DFT results

BrLiO2Po (P21/m, No. 11) | r²SCAN | average volume per atom: 18.7 Å3/atom
AsRhTi (P-62m, No. 189) | r²SCAN | average volume per atom: 15.0 Å3/atom; vs experimental value: AsRhTi (Pnma): volume = 14.88 Å³/atom (diffraction)
BeCd3Se2Te2 (Cmm2, No. 35) | GGA-PBEsol | average volume per atom: 27.8 Å3/atom
Nb3V5 (Cmmm) | PET-OMat-S (machine-learned potential) | average volume per atom: 15.4 Å3/atom
ordered NbMo0.5W1.5CrN2 (I4mm, No. 107) | r²SCAN | average volume per atom: 12.0 Å3/atom
Ir2Ti (Fd-3m, No. 227) | r²SCAN | average volume per atom: 15.8 Å3/atom
Al2Ga2Mn3O12Y (C2/m, No. 12) | r2SCAN+rVV10 (remark: not the ground state) | average volume per atom: 9.5 Å3/atom
Bi5Sb3O14 (P-1) | GGA-PBEsol | average volume per atom: 15.1 Å3/atom
C5Nb2Ti3 (C2/m, No. 12) | r2SCAN+SOC | average volume per atom: 10.6 Å3/atom
CuPd4O8 (R3m) | MACE-MPA-0 (machine-learned potential) | average volume per atom: 12.9 Å3/atom
SnGeTe3 (P-31m) | r2SCAN+rVV10 | average volume per atom: 31.8 Å3/atom
IrMnTi4 (P4/mmm, No. 123) | GGA-PBEsol | average volume per atom: 14.4 Å3/atom
MoPt2 (C2/m, No. 12) | EAM (force field) | average volume per atom: 15.4 Å3/atom; vs experimental value: MoPt2 (Immm): volume = 15.06 Å³/atom (diffraction)
C4Ti2VW (C2/m, No. 12) | r²SCAN | average volume per atom: 9.9 Å3/atom
β-CNb2 | SevenNet-0 (machine-learned potential) | average volume per atom: 14.3 Å3/atom
ordered AgAl0.25Ga0.75Se2 (P1, No. 1) | GGA-PBEsol | average volume per atom: 24.3 Å3/atom